DFT results

Compound & Symmetry & System & Method & Remark & Result & expt. \\
\hline
W2Mo2SSe7 & Pm & - & PBE+D3(BJ) & doubtful & conduction-band effective mass 0.49 m_e & - \\
GeSi5N8 & Pm & +1.5% biaxial strain in the (001) plane & GGA-PBE & doubtful & strain energy 6.368 meV atom⁻¹ & - \\
N2 Pb1 Si1 & #156 & - & PBE+D3(BJ) & doubtful: the cell is unstable against strain in DFT & C$_{11}$ 262.5 GPa; C$_{12}$ 82.77 GPa; C$_{13}$ 6.32 GPa; C$_{33}$ 70.56 GPa; C$_{44}$ -9.53 GPa & - \\
cubic perovskite barium titanate & - & - & r2SCAN meta-GGA & - & bulk modulus 181 GPa & bulk modulus = 200 GPa (cubic perovskite) \\
β-magnesium silicide & - & - & GGA-PBE & - & bulk modulus 54 GPa & bulk modulus = 55 GPa (Voigt average from measured stiffnesses) \\
Cd1 F4 In2 & #139 & - & HSE06 hybrid DFT & - & calculated lowest direct bandgap 3.576 eV & - \\
Co1 Ni1 & #221 & - & revTPSS & - & N(E) within ~0.2 eV of E$_{F}$ 1.531 states/eV per atom; average v$_{F}$ 2.305 10⁵ m/s; spin polarization ratio near the Fermi energy -82.66 %; maximum site-projected spin moment 1.721 μB & Co1 Ni1 (alloy, Fm-3m): ordered moment = 1.8 μB (for Co, neutron diffuse scattering) \\
Ge1 O4 Sn1 & - & nanosheet, -1.6% uniaxial strain along the shortest lattice vector & GGA-PBE & - & EA 5.62 eV & - \\